[GGA-PBE] spinel magnesium thioaluminate, under biaxial strain of -0.5% in the (001) plane: atomic volume = 19.2 Å3/atom [observed: unstrained MgAl2S4 (Pnma): volume = 19.10 Å³/atom (diffraction)]
[vdW-DF] TiReS4 (P-6m2): atomic volume = 20.2 Å3/atom
[SCAN] intermetallic NiCu3Al4 (P4/mmm): DOS within ~0.2 eV of EF = 0.220 states/eV per atom
[MACE-MPA-0 (machine-learned potential)] indium aluminum nitride (In5AlN6) (Cm): ΔHf = -0.17 eV atom⁻¹
[r2SCAN meta-GGA] lanthanum boride (LaB2) (P6/mmm), under biaxial strain of +3% in the (11-20) plane: DOS within ~0.2 eV of EF = 0.481 states/eV per atom, Fermi velocity averaged over the Fermi surface = 6.100 10⁵ m/s, avg. in-plane stress (+ = tension) = 2.365 GPa
[GGA-PBE] L10 platinum manganese, under biaxial strain of +1% in the (001) plane (remark: doubtful: the run may have ended in a false, metastable or unconverged electronic or spin state): DOS within ~0.4 eV of EF = 0.444 states/eV per atom, largest atomic spin magnetic moment = 4.087 μB, strain energy per atom = 1.567 meV per atom, avg. in-plane stress (+ = tension) = 1.672 GPa [observed: unstrained MnPt (P4/mmm): ordered moment = 4.3 μB (for Mn, atomically ordered)]
[MACE-MPA-0+D3(BJ) (machine-learned potential)] monoclinic GaAlO3, +3% [010] uniaxial strain, lateral dimensions fixed: strain energy per atom = 9.618 meV per atom, stress along the uniaxial loading direction (positive for tension) = 9.824 GPa
[PET-OMAD-S (machine-learned potential)] Mg2HgSeTe2 (I-4m2) (remark: without LO-TO splitting): highest optical phonon frequency at Γ = 271 1/cm
[GGA-PBEsol] brannerite cadmium metavanadate, under biaxial strain of +2% in the (010) plane: longest V–neighbour distance in the first coordination sphere = 1.845 Å, strain perpendicular to the (010) plane = -1.224 %
[r2SCAN meta-GGA] copper cadmium zinc oxide (CuCdZn4O6) (Cm): DOS within ~0.4 eV of EF = 0.171 states/eV per atom, spin polarization near EF = -91.83 %, largest atomic spin magnetic moment = 0.632 μB
[MACE-MPA-0 (machine-learned potential)] cadmium gold antimonide (CdAuSb) (P4/nmm): ΔHf = 0.00 eV atom⁻¹
[RPBE] Rb4CuPBr3 (P-6m2), pressure: 0.5 GPa: atomic volume = 41.7 Å3/atom
[WC] Si2GeSb4 (P2_1/m): computed band gap = 0.00 eV
[GFN1-xTB (tight binding)] ordered Si0.5Ge0.5 (P3m1): computed band gap = 0.33 eV [observed: Si0.5Ge0.5 (alloy, amorphous): optical gap = 1.45 eV (film, hydrogenated a-Si,Ge:H, about 50 at.% Ge, glow discharge, Tauc plot)]
[DFT-LDA] hafnium silicide (Hf3Si2) (P4/mbm): ΔHf = -0.87 eV atom⁻¹
[DFT-LDA] rocksalt hafnium(IV) carbide (Fm-3m): DOS within ~0.2 eV of EF = 0.144 states/eV per atom, GH = 197.4 GPa, E_VRH = 475.4 GPa, single-crystal elastic constant C11 = 580.6 GPa, single-crystal elastic constant C12 = 111.4 GPa, single-crystal elastic constant C44 = 175.8 GPa [observed: shear modulus = 195 GPa (room-temperature experiment of Brown et al. 1966), Young's modulus = 461 GPa (B1 NaCl, 298 K), C11 = 500 GPa (B1 NaCl, 298 K), C12 = 114 GPa (B1 NaCl, 298 K), C44 = 180 GPa]
[GGA-PBE] intermetallic LiMg2Ag (Fm-3m): computed band gap = 0.00 eV
[GGA-PBE] ordered BiGa0.5In0.5Se3 (P-6m2) (remark: doubtful): DOS within ~0.2 eV of EF = 0.125 states/eV per atom
[SevenNet-0 (machine-learned potential)] intermetallic Nb7Cu6 (R-3m): single-crystal elastic constant C44 = 37.72 GPa, Poisson's ratio νH in the Hill approximation = 0.388, longitudinal sound velocity vl (polycrystalline) = 5.070 km s⁻¹, isotropic aggregate VS = 2.171 km s⁻¹, ΘD (elastic) = 295.1 K
[PET-OMAD-S (machine-learned potential)] aluminum orthotantalate (Cmmm): lowest zone-center optical phonon frequency (negative if imaginary) = 117.9 1/cm
[DFT-LDA] Os (P63/mmc), +3% biaxial strain in the (11-20) plane: atomic volume = 14.4 Å3/atom [observed: unstrained Os (P63/mmc): volume = 13.98 Å³/atom (diffraction)]
[AM05] BaSrLaRuO6 (R3), under biaxial strain of -4.5% in the (0001) plane: largest atomic spin magnetic moment = 1.855 μB
[RPBE] VBC (P-6m2), under biaxial strain of -1.2% in the (11-20) plane: DOS within ~0.2 eV of EF = 0.599 states/eV per atom, Fermi velocity averaged over the Fermi surface = 4.603 10⁵ m/s
[AM05] Be2TaScGa2 (P-3m1), at 4 GPa: DOS within ~0.2 eV of EF = 0.382 states/eV per atom
[GGA-PBE] NiPdGe2Co4O8 (C2/m): ΔHf = -0.93 eV atom⁻¹
[GGA-PBEsol] ordered Hf0.25Zr0.5Ti0.25O2 (P2), +1.5% shear deformation between [010] and [001]: computed band gap = 2.98 eV
[PET-MAD-S 1.6 (machine-learned potential)] magnesium monoxide: atomic volume = 9.3 Å3/atom [observed: volume = 9.28 Å³/atom (77 K, diffraction)]
[GGA-PBE] intermetallic MgCu2 (I4/mmm): atomic volume = 14.4 Å3/atom [observed: MgCu2 (Fd-3m): volume = 14.42 Å³/atom (diffraction)]
[GGA-PBEsol] Zr2Ta5C7 (C2/m), -0.8% uniaxial strain along [001]: DOS within ~0.4 eV of EF = 0.291 states/eV per atom, strain energy per atom = 1.315 meV per atom, stress along the uniaxial loading direction (positive for tension) = -4.615 GPa
[rev-vdW-DF2] ordered WS0.5Te1.5 (P-3m1): atomic volume = 23.4 Å3/atom
[DFT-LDA] InMnF4 (P-43m) (remark: not the ground state): ΔHf = -2.13 eV atom⁻¹
[PET-MAD-S 1.6 (machine-learned potential)] Tl2Y2S3O (Pm), under biaxial strain of -2% in the (001) plane: atomic volume = 24.1 Å3/atom